Calculated properties

r²SCAN predicts that a (100)-oriented Au1 Pt1 surface (space group P4/mmm, tetragonal) has an E$_{surf}$ of 1.3 J/m^2. r²SCAN gives CsCl-type ruthenium monosilicide a mean atomic volume of 12 Å³/atom. Boltzmann equation in r2SCAN gives Mn1 O6 Ti2 Zn1 (space group R3, rhombohedral) a fraction of the phonon thermal conductivity carried by interband tunneling at 300 K (r2SCAN BTE) of 9.32 % and a mean relative phonon linewidth at 300 K (r2SCAN) of 3.0 %. HSE06 gives ordered Mg$_{0.75}$Zn$_{0.25}$O (space group Pmn2$_1$, orthorhombic) an aa component of the lattice thermal conductivity tensor at 300 K (phonon Boltzmann equation, DFT-HSE06) of 31.08 W/(m K), a lattice thermal conductivity κ$_b$ at 300 K from HSE06 BTE calculations of 29.33 W/(m K), a lattice thermal conductivity along the c axis at 300 K (BTE, HSE06) of 36.22 W/(m K), a κ-weighted median phonon MFP (HSE06, BTE, 300 K) of 104.1 nm, an orientation-averaged phonon thermal conductivity at 300 K excluding phonon-isotope scattering (BTE with the HSE06 hybrid functional) of 34.46 W/(m K) and a HSE06-BTE ratio of four-phonon to total scattering for heat-conducting modes at T = 300 K of 3.9 %. HSE06, on the structure from r2SCAN, of the electrons alone, at long wavelengths predicts that Cd2 Mg1 Te4 Zn1 (space group I-4, tetragonal) has a birefringence Δn calculated with HSE06 of 0.013 and a n$_{HSE06}$ of 2.555. r²SCAN gives As1 N1 Sr2 Zn1 (space group P2$_1$/m, monoclinic) a mean atomic volume of 23 Å³/atom. G0W0@r2SCAN gives Ti$_2$GeC MAX phase (space group P6$_3$/mmc, hexagonal) (start: r²SCAN) a quasiparticle renormalization factor Z at E$_F$ from G₀W₀ on top of r²SCAN of 0.69, a quasiparticle band narrowing at the Fermi energy (G₀W₀ on top of r²SCAN) of -1 % and an occupied band width W$_{occ}$ (G0W0 starting from r²SCAN) of 6.47 eV. r²SCAN predicts that PrPd3Sb2 (space group C2/m) has a ρ of 9.28 g/cc, an energy relative to the most stable decomposition products of -2 meV atom⁻¹ and a Fermi-level density of states of 0.38 per eV per atom. Experiment gives Zn2Te3O8 (C2/c) a volume of 14.82 Å³/atom (diffraction). r2SCAN+rVV10 gives Zn2Te3O8 (space group C2/c) a mean atomic volume of 14 Å³/atom. HSE06 gives Y3InO6 (space group Ia-3) (temperature: 300) a κ$_L$ along the highest-κ$_L$ direction (BTE, HSE06, 300 K) of 8.72 W/(m K), an orientation-averaged phonon thermal conductivity at 300 K excluding phonon-isotope scattering (BTE with the HSE06 hybrid functional) of 8.76 W/(m K), a HSE06-BTE ratio of four-phonon to total scattering for heat-conducting modes at T = 300 K of 2.8 %, a κ-weighted median phonon MFP (HSE06, BTE, 300 K) of 80.7 nm, an aa component of the lattice thermal conductivity tensor at 300 K (phonon Boltzmann equation, DFT-HSE06) of 8.72 W/(m K) and a lattice thermal conductivity κ$_b$ at 300 K from HSE06 BTE calculations of 8.72 W/(m K). r2SCAN+rVV10 predicts that Cu1 Ga3 P2 Se2 (space group P-4m2, tetragonal) has a mean atomic volume of 21 Å³/atom. r2SCAN+rVV10 gives a (010)-oriented As2 Ba2 Ca1 surface (space group Ibam, orthorhombic) an E$_{surf}$ of 0.6 J/m^2. r²SCAN gives Hf2 N3 Ti1 (space group I4/mmm, tetragonal) a formation energy per atom of -1.9 eV atom⁻¹. r²SCAN gives a (2-1-11)-oriented Hf6 N2 O1 surface (space group P-31m, trigonal) an E$_{surf}$ of 1.8 J/m^2. r²SCAN predicts that Ac2Hg5 (space group Ibam) has an energy width of the hyperbolic regime of 0.00 eV, a C* of 6, a CIELAB L* of 81, a colour coordinate a* of 3, a color coordinate b* of 5 and a lowest plasma energy ħω_p over all polarisations of 2.97 eV. r2SCANh gives Ag2HgSnTeSe3 (space group Cm) a formation energy per atom of -0.3 eV atom⁻¹. HSE06 gives beta-strontium orthosilicate (space group P2$_1$/c, monoclinic) an aa component of the lattice thermal conductivity tensor at 300 K (phonon Boltzmann equation, DFT-HSE06) of 1.52 W/(m K), a lattice thermal conductivity κ$_b$ at 300 K from HSE06 BTE calculations of 2.04 W/(m K), a lattice thermal conductivity along the c axis at 300 K (BTE, HSE06) of 1.46 W/(m K), a κ-weighted median phonon MFP (HSE06, BTE, 300 K) of 12.6 nm, an orientation-averaged phonon thermal conductivity at 300 K excluding phonon-isotope scattering (BTE with the HSE06 hybrid functional) of 1.66 W/(m K) and a HSE06-BTE ratio of four-phonon to total scattering for heat-conducting modes at T = 300 K of 11.9 %. DD-r2SCANH with spin-orbit coupling gives Cd2 Mg1 Se4 Zn1 (space group I-4, tetragonal) an E$_g$^dir − E$_g$ (DD-r2SCANH) of 0.00 eV. r2SCAN+rVV10 gives a (0001)-oriented surface of AlS (aluminum monosulfide) (space group R3m, rhombohedral) an E$_{surf}$ of 0.1 J/m^2. G0W0 with the Bethe-Salpeter equation (from r2SCAN) gives CaAl12O19 (space group P63/mmc) a calculated optical energy gap from BSE on top of G0W0 of 7.37 eV, a lowest G₀W₀-BSE excitation energy at Q = 0 of 7.37 eV and a binding energy E$_b$ of the lowest singlet exciton (G₀W₀ bands) of 0.446 eV. r²SCAN predicts that B4 Mo1 Sc1 (space group Pmma, orthorhombic) has a formation energy per atom of -0.7 eV atom⁻¹. ensemble Monte Carlo (on r2SCAN's valleys corrected by HSE06, with an input set by hand) gives Ag1 Ga1 Se4 Zn2 (space group I-42m, tetragonal) (bands: hse06, direction: fastest, kelvin: 300, field: 100, length: 50, height: 0.9) (remark: with an input chosen by hand) an electron v$_{avg}$ from x = 0 to 50 nm under an applied field of 100 kV/cm of 3.73 10⁷ cm/s and a MC-simulated electron mobility μ$_n$ along the applied field of 1100 cm² V⁻¹ s⁻¹. r²SCAN gives Fe3 Si2 Zr1 (space group C2/m, monoclinic) a ρ × λ of 36.4 10⁻¹⁶ Ω m², a minimum ρλ over the transport axes of 23.0 10⁻¹⁶ Ω m², a highest ρλ among the transport axes of 67.3 10⁻¹⁶ Ω m² and a spin polarization P of the electric current (P < 0 for minority spin) of 0.00 %. r²SCAN predicts that Al3 Zn1 (space group Pm-3m, cubic) has a magnetization M of 0.0 Bohr magnetons per atom. r2SCAN+U predicts that pyrochlore Y$_2$V$_2$O$_7$ has a bulk elastic modulus of 211 GPa. r2SCAN+rVV10 gives P6 S18 Zn4 (space group C2/m, monoclinic) a lattice thermal conductivity along the a axis at 300 K from the Boltzmann transport equation with r2SCAN of 1.45 W/(m K), a b-axis lattice thermal conductivity at 300 K from the Boltzmann transport equation with r2SCAN of 2.30 W/(m K), a c-axis phonon thermal conductivity κ$_{ph}$ at T = 300 K (Boltzmann transport equation, r²SCAN meta-GGA) of 0.90 W/(m K), a Λ$_{50}$ at 300 K (phonon BTE, r2SCAN) of 39.8 nm, a κ$_L$ (avg., isotopically pure, 300 K, r2SCAN-BTE) of 1.56 W/(m K) and a Γ$_{4ph}$/Γ$_{total}$ of heat-carrying phonons at 300 K (r2SCAN, BTE) of 12.0 %. phonons alone in r2SCAN, at 300 K gives C1 Er2 Mo2 Si2 (space group C2/m, monoclinic) an electronic mean free path ℓ at T = 300 K calculated with r²SCAN of 11.2 nm. r²SCAN predicts that a (100)-oriented Ni2 P3 Zr2 surface (space group C2/m, monoclinic) (no spin) has an E$_{surf}$ of 1.2 J/m^2. PBEsol predicts that V3GeN (space group Cmcm) has a bulk elastic modulus of 216 GPa. Ziman's formula (on r2SCAN's electron-phonon coupling, with PBEsol's spin-orbit correction) gives Hf2 N3 Y1 (space group P-3m1, trigonal) a r2SCAN phonon-limited temperature coefficient of resistivity α at 300 K with any correction for spin-orbit coupling of 0.434 % per K. r2SCAN, from the optical spectrum gives Mo1 Nb1 S4 (space group R3m, rhombohedral) a plasma frequency of the Drude term of 2.30 eV. HSE06 predicts that B1 Mn1 O3 (space group C2/c, monoclinic) (temperature: 300) (remark: without scattering by spins) has a κ$_L$ along the highest-κ$_L$ direction (BTE, HSE06, 300 K) of 20.76 W/(m K), an orientation-averaged phonon thermal conductivity at 300 K excluding phonon-isotope scattering (BTE with the HSE06 hybrid functional) of 15.00 W/(m K), an aa component of the lattice thermal conductivity tensor at 300 K (phonon Boltzmann equation, DFT-HSE06) of 11.43 W/(m K), a lattice thermal conductivity κ$_b$ at 300 K from HSE06 BTE calculations of 20.76 W/(m K) and a lattice thermal conductivity along the c axis at 300 K (BTE, HSE06) of 7.10 W/(m K).